Computed values

With r²SCAN, we obtain for Ni₂Sb₃Te (space group Pm) a volume of 21.6 Å³ per atom.
Calculations on Bi3OTe3 (space group P63/m) with r2SCAN+rVV10 yield a volume of 32.4 Å³ per atom.
Calculations on CsBeP (space group P4/nmm) with r²SCAN yield a volume of 32.3 Å³ per atom.
With r²SCAN, we obtain for Cd₁₆FeSi₁₅N₃₂ (space group P1) a volume of 11.9 Å³ per atom.
Calculations on HgSnS3 (space group P21/m) with r²SCAN yield a volume of 24.4 Å³ per atom.
With r2SCANh, we obtain for ordered BeSn₀.₈₇₅Ge₀.₁₂₅As₂ (space group I4̄) a volume of 21.8 Å³ per atom.
With r²SCAN, we obtain for Ru2CrSn (space group Fm-3m) a volume of 14.8 Å³ per atom.
With rev-vdW-DF2, we obtain for Nb3SeI3Cl4 (space group P3m1) a volume of 26.5 Å³ per atom.
With r2SCAN0, we obtain for Ca₈Pt₆SbBF₄₈ (space group R3̄) (no spin) a volume of 14.0 Å³ per atom.
Calculations on CsGaP (space group Immm) with r2SCAN+rVV10 yield a volume of 32.2 Å³ per atom.
Calculations on MgBeSi₂P₄ (space group I4̄) with r²SCAN yield a volume of 18.7 Å³ per atom.
Calculations on Ba₂CaMoO₆ (space group Fm3̄m) with r2SCAN+rVV10 yield a volume of 14.6 Å³ per atom. Experiment gives it a volume of 14.71 Å³/atom (diffraction).
With HSEsol, we obtain for InAsS₄ (space group I4̄) a volume of 25.4 Å³ per atom.
Calculations on chalcopyrite CuAlSe₂ (space group I4̄2d) with r2SCAN+rVV10 yield a volume of 21.4 Å³ per atom. Experimentally, it has a volume of 21.54 Å³/atom (diffraction).
Calculations on CaNbO₄ (space group P2₁/c) with HSE yield a volume of 12.6 Å³ per atom.
Calculations on PaGe₃ (space group Pm3̄m) with r2SCAN+rVV10 yield a volume of 19.0 Å³ per atom.